Simulation summary

Q: What does r2SCAN+D3(BJ) give for Cu2Te (Cmcm, No. 63) ((010) biaxial strain, ε = +2%)?
A: The electronic density of states near the Fermi level (within about 0.2 eV) is 0.398 states/eV per atom, the strain-induced change in total energy is 2.280 meV per atom and the mean in-plane stress (negative in compression) is 0.862 GPa.

Task: estimate the optB88-vdW result for CuSe6Y3 (P-1, No. 2) (+3% axial strain along [001] at fixed cross-section).
Answer: electronic density of states near the Fermi level (within about 0.2 eV) 0.306 states/eV per atom

Task: estimate the PBEsol+SOC result for U3Si2C2 (I4/mmm).
Answer: electronic density of states near the Fermi level (within about 0.2 eV) 1.904 states/eV per atom, largest local magnetic moment (spin contribution) 1.081 μB and max. abs. orbital moment on a single atom 0.588 μB

Q: What does GGA-PBEsol give for NbO2 (I41/amd, No. 141)?
A: The electronic density of states near the Fermi level (within about 0.2 eV) is 0.248 states/eV per atom, the Voigt–Reuss–Hill shear modulus is 103.4 GPa, the isotropic Young's modulus in the Voigt–Reuss–Hill (VRH) scheme is 264.7 GPa, the total energy with respect to the I41/a structure is 19.05 meV per atom, the Poisson's ratio νH in the Hill approximation is 0.280 and the aggregate compressional wave velocity VP is 7.547 km s⁻¹.
Measurements on NbO2 (tetragonal, I41/a) find a shear modulus of 97.7 GPa (298 K, Hill average from single-crystal constants, ultrasonic pulse), a Poisson's ratio of 0.319 (296 K, Hill average from single-crystal constants, ultrasonic pulse) and a longitudinal speed of sound of 7.877 km/s (298 K, Hill average from single-crystal constants, ultrasonic pulse).

Task: estimate the rSCAN result for an ultrathin sheet of S2Ta (uniaxially strained in-plane by +2.4%, normal to a shortest lattice vector).
Answer: electronic density of states near the Fermi level (within about 0.2 eV) 0.792 states/eV per atom

Task: estimate the BLYP result for 1T-PtSe2 (P-3m1, No. 164).
Answer: electronic density of states near the Fermi level (within about 0.2 eV) 0.264 states/eV per atom and mean Fermi velocity ⟨vF⟩ 4.451 10⁵ m/s

Task: estimate the DFT-LDA result for 1T-S2V ((10-10) biaxial strain, ε = -1%).
Answer: electronic density of states near the Fermi level (within about 0.2 eV) 0.716 states/eV per atom and mean Fermi velocity ⟨vF⟩ 3.225 10⁵ m/s

Task: estimate the PBEsol+SOC result for Ba2RuCoO6 (Fm-3m).
Answer: electronic density of states near the Fermi level (within about 0.2 eV) 0.874 states/eV per atom, largest local magnetic moment (spin contribution) 2.690 μB and max. abs. orbital moment on a single atom 0.133 μB

Task: estimate the MS-B86bl result for Co2Cu2Al3 (I4mm).
Answer: electronic density of states near the Fermi level (within about 0.2 eV) 0.411 states/eV per atom, DOS spin polarization near EF 4.63 % and largest local magnetic moment (spin contribution) 0.657 μB

Q: What does LAK give for Ag3Ir2Ti3 (R-3m, No. 166)?
A: The electronic density of states near the Fermi level (within about 0.2 eV) is 0.848 states/eV per atom.

Task: estimate the TM result for Sc4Se (Cmce, No. 64).
Answer: electronic density of states near the Fermi level (within about 0.2 eV) 1.347 states/eV per atom

Task: estimate the r²SCAN result for Cu2NiSn (P4/mmm, No. 123).
Answer: electronic density of states near the Fermi level (within about 0.2 eV) 0.416 states/eV per atom and mean Fermi velocity ⟨vF⟩ 7.477 10⁵ m/s

Task: estimate the HSE result for BiLaS (P4/nmm, No. 129) (under biaxial strain of -2.4% in the (001) plane, other dimensions fixed) (remark: doubtful: the k-mesh, or the interpolation on it, may be too coarse).
Answer: electronic density of states near the Fermi level (within about 0.2 eV) 0.082 states/eV per atom

Task: estimate the GGA-PBEsol result for MnPd2Al (I4/mmm).
Answer: electronic density of states near the Fermi level (within about 0.2 eV) 0.369 states/eV per atom, mean Fermi velocity ⟨vF⟩ 5.189 10⁵ m/s, DOS spin polarization near EF -18.85 %, largest local magnetic moment (spin contribution) 3.639 μB, E_MCA (positive: easy axis, negative: easy plane) -0.071 meV per atom and magnetocrystalline anisotropy constant K (K > 0 for an easy axis) -0.805 MJ/m³
When MnPd2Al (phase not stated) is measured, the ordered moment is 4.4 μB (for Mn, disordered, neutron diffraction).

Q: What does rVV10 give for CuF2 (Cmce, No. 64) (in the unit cell of AuF2)?
A: The electronic density of states near the Fermi level (within about 0.2 eV) is 0.381 states/eV per atom, the DOS spin polarization near EF is -35.71 % and the largest local magnetic moment (spin contribution) is 0.442 μB.
In experiments on unstrained CuF2 (monoclinic distorted rutile, P21/c), the ordered moment is 0.75 μB (for Cu, neutron powder diffraction).

Q: What does r²SCAN give for Ta5C3Sb2 (R-3m)?
A: The electronic density of states near the Fermi level (within about 0.2 eV) is 0.502 states/eV per atom.

Q: What does r²SCAN give for Ca3CuPt (P21/m, No. 11)?
A: The electronic density of states near the Fermi level (within about 0.2 eV) is 0.412 states/eV per atom.

Task: estimate the GGA-PBEsol result for beta-Co.
Answer: electronic density of states near the Fermi level (within about 0.2 eV) 1.115 states/eV per atom, mean Fermi velocity ⟨vF⟩ 3.825 10⁵ m/s, DOS spin polarization near EF -73.81 %, Voigt–Reuss–Hill shear modulus 120.4 GPa, isotropic Young's modulus in the Voigt–Reuss–Hill (VRH) scheme 311.2 GPa and elastic constant C11 344.6 GPa
Experimentally, Co (Fm-3m) has a Young's modulus of 199.7 GPa (β (fcc), 298 K) and a C11 of 225 GPa (298 K). Experimentally, Co (P63/mmc) has a shear modulus of 78.5 GPa (298 K).

Q: What does r²SCAN give for BCo2 (I4/mcm, No. 140) (uniaxially strained by +0.5% along [110])?
A: The electronic density of states near the Fermi level (within about 0.2 eV) is 0.572 states/eV per atom, the DOS spin polarization near EF is -65.08 % and the largest local magnetic moment (spin contribution) is 1.462 μB.
As measured, unstrained BCo2 (tetragonal CuAl2-type, I4/mcm) has an ordered moment of 0.8 μB (for Co).

Task: estimate the GGA-PBEsol result for CrPd4Ti (C2/m, No. 12) (remark: not the ground state).
Answer: electronic density of states near the Fermi level (within about 0.2 eV) 0.750 states/eV per atom, DOS spin polarization near EF 7.12 %, Voigt–Reuss–Hill shear modulus 69.72 GPa, isotropic Young's modulus in the Voigt–Reuss–Hill (VRH) scheme 185.2 GPa, largest local magnetic moment (spin contribution) 2.523 μB and Poisson's ratio νH in the Hill approximation 0.328

Task: estimate the r2SCAN+SOC result for CaPdSb (P63/mmc) (on the lattice of SrPdSb).
Answer: electronic density of states near the Fermi level (within about 0.2 eV) 0.782 states/eV per atom

Q: What does DFT-LDA give for Au2Sb2Sn (R-3m, No. 166) ((0001) biaxial strain, ε = -1.5%)?
A: The electronic density of states near the Fermi level (within about 0.2 eV) is 0.465 states/eV per atom and the mean in-plane stress (negative in compression) is -0.793 GPa.

Task: estimate the GGA-PBEsol result for FeB-type SiTi (Pnma, No. 62) (under +6.75% shear between [001] and [010]).
Answer: electronic density of states near the Fermi level (within about 0.2 eV) 0.312 states/eV per atom, strain-induced change in total energy 20.34 meV per atom and tangential stress 6.585 GPa

Q: What does GGA-PBEsol give for WIrCoCu (F-43m) (remark: doubtful)?
A: The electronic density of states near the Fermi level (within about 0.2 eV) is 0.592 states/eV per atom and the largest local magnetic moment (spin contribution) is 0.933 μB.